CdI2-type PdTe2: calculated and measured properties

Electron-phonon coupling. Calculations give 0.55 with Eliashberg theory (on r2SCAN's linear response, with PBEsol's spin-orbit correction), 0.52 with PBEsol + SOC, 0.534 with GGA-PBEsol and 0.56 with r²SCAN. Measurements give 0.59 (polycrystal, by McMillan's formula, McMillan formula with mu* = 0.13).

Bulk modulus. Calculations give 69.94 GPa with GGA-PBEsol, 75.78 GPa with PET-OMAD-S (machine-learned potential), 61 GPa with r2SCAN+D4, 72.75 GPa with PBE+D3(BJ), 81.94 GPa with HSE06+D3(BJ), 53 GPa with r²SCAN, 55.72 GPa with rVV10, 51.35 GPa with optB88-vdW, 63 GPa with r2SCAN+rVV10 and 63.09 GPa with r2SCAN+D3(BJ). In the lab it is 102 GPa (trigonal CdI2 type, high-pressure X-ray diffraction).

Density. Calculations give 8.4 g/cm³ with PBE+D3(BJ), 8.14 g/cm³ with vdW-DF3-opt2, 7.91 g/cm³ with GGA-PBE, 8.1 g/cm³ with rev-vdW-DF2, 8.15 g/cm³ with r2SCAN+D4, 8.12 g/cm³ with optB86b-vdW, 7.99 g/cm³ with r²SCAN, 8.29 g/cm³ with vdW-DF-cx, 8.376 g/cm³ with GGA-PBEsol, 8.18 g/cm³ with r2SCAN+rVV10 and 8.223 g/cm³ with r2SCAN+D3(BJ). In the lab it is 8.3 g/cm³ (Cd(OH)2 (C6) type, single crystal, X-ray density).